As measured, SiO2 (P3221) has a volume of 12.62 Å³/atom (diffraction). Vashishta (force field) predicts that α-quartz SiO2 in P3221 has an atomic volume of 13 Å³ per atom.
r²SCAN predicts that AcI₃ in No. 176 (remark: without LO-TO splitting) has a highest Γ-point phonon frequency of 110 cm-1.
GGA-PBEsol predicts that HfW₂Mo₃N₆ in No. 164 (under an applied pressure of 8 GPa) has an a-axis length of 2.837 Å, a c of 17.07 Å, a ρ of 12.81 g/cc, a mean nearest-neighbour (NN) spacing of 2.156 Å, a shortest Mo nearest-neighbour distance of 2.143 Å and a d_max from Mo to its first coordination shell of 2.179 Å.
GGA-PBEsol predicts that cubic PbHfO₃ has a formation enthalpy of -2.5 eV atom⁻¹.
TPSS predicts that tetragonal BaTiO₃ (remark: doubtful) has a direction-averaged hole mass m_h (harmonic mean) of 1.255 m_0.
GGA-PBEsol gives MgZn₃Cl₈ in No. 71 a calculated minimum direct band gap of 2.949 eV.
LDA (VWN) predicts that NbPtAl₂ in No. 119 has a density of states within about 0.2 eV of the Fermi energy of 0.773 states/eV per atom and a Fermi-surface average of v_F of 3.283 10⁵ m/s.
r²SCAN gives B2 CsAu a compression modulus of 14 GPa.
PBE+D3(BJ) gives Ge₂SSe₃ in No. 156 a formation enthalpy of -0.2 eV atom⁻¹.
GGA-PBEsol gives RuCo₃GeSi₃ in No. 146 an a-axis length of 6.348 Å, a c of 7.924 Å, a ρ of 7.832 g/cc and a mean nearest-neighbour (NN) spacing of 2.328 Å.
GGA-PBE predicts that LiPd₂FeO₄ in No. 12 has a net spin moment of 0.3 μB/atom.
GGA-PBE gives a sheet of WO2 (remark: without LO-TO splitting) a highest Γ-point phonon frequency of 695 cm-1.
PBEsol+D3 predicts that CaCdCl₄ in No. 12 has an atomic volume of 24 Å³ per atom.
rigid-ion Morse (force field) predicts that Sr₂ZrTiO₆ in No. 99 (remark: doubtful) has an atomic volume of 13 Å³ per atom.
LAK gives TaNb₃CN₃ in No. 25 (under uniaxial strain of +1% in the [001] direction) a density of states within about 0.2 eV of the Fermi energy of 0.388 states/eV per atom, a strain-induced change in total energy of 1.503 meV atom⁻¹ and an applied uniaxial stress (σ > 0 for tension) of 4.730 GPa.
GGA-PBEsol predicts that NbRu in No. 187 has a density of states within about 0.2 eV of the Fermi energy of 1.174 states/eV per atom and a Fermi-surface average of v_F of 4.045 10⁵ m/s.
SevenNet-l3i5 (machine-learned potential) predicts that Li₂TaNbO₆ in No. 148 (under uniaxial strain of +1.5% in the [0001] direction) has a strain-induced change in total energy of 1.421 meV atom⁻¹ and an applied uniaxial stress (σ > 0 for tension) of 2.793 GPa.
WC predicts that HfZrO₄ in No. 14 (remark: doubtful: it includes the strain energy of another functional's geometry) has a structural energy difference relative to the Pc form of 49.72 meV atom⁻¹.
SevenNet-0 (machine-learned potential) predicts that Sr3HfZr2O9 in P4/mmm (remark: without LO-TO splitting) has a highest Γ-point phonon frequency of 783 cm-1.
HSE06@PBE predicts that CdHfO₃ in No. 8 has a calculated minimum direct band gap of 3.879 eV.
rigid-ion Morse (force field) predicts that BaSrTi₂O₆ in No. 99 (biaxial ε_∥ = +1.5%, (001) plane) (remark: doubtful) has an atomic volume of 13 Å³ per atom.
PET-OMat-S (machine-learned potential) gives Co₆ZrPtGe₅ in No. 187 an atomic volume of 13 Å³ per atom.
GGA-PBEsol gives InGa₂N₃ in No. 156 an atomic volume of 13 Å³ per atom.
As measured, unstrained ZrB2 (AlB2 type, P6/mmm) has a bulk modulus of 215 GPa. GGA-PBE gives ZrB₂ in No. 191 (constrained to the TaB₂ lattice) a compression modulus of 374 GPa.
r²SCAN+D3(BJ) gives orthorhombic SiSe₂ in No. 72 a frequency of the lowest Γ-point optical mode (negative values denote imaginary frequencies) of 51.69 cm-1.
r²SCAN gives TiO₂-II (under uniaxial strain of +0.5% in the [001] direction) a strain-induced change in total energy of 0.228 meV atom⁻¹ and an applied uniaxial stress (σ > 0 for tension) of 1.429 GPa.
revPBE gives InGaAsSb in No. 160 (biaxial ε_∥ = +3.6%, (0001) plane) an atomic volume of 33 Å³ per atom.
PW91 gives thortveitite-type Y₂Si₂O₇ a calculated band-gap energy of 5.0 eV.
In experiments on NiCO3 (R-3c), the ordered moment is 1.9 μB (for Ni, at 4.5 K, by neutron diffraction, on a powder). LAK gives NiCO3 in R-3c a highest spin magnetic moment among all atomic sites of 1.719 μ_B.
GGA-PBE gives Mg2ZrSiO6 in R3 (remark: doubtful) a direction-averaged hole mass m_h (harmonic mean) of 2.575 m_0.
HSE06@PBE predicts that SnSi₃Ge₄ in No. 24 has a calculated band-gap energy of 0.9 eV.
Experiment gives InTe (Fm-3m) a volume of 29.22 Å³/atom (diffraction). PBE+D3(BJ) predicts that InTe in No. 194 has an atomic volume of 35 Å³ per atom.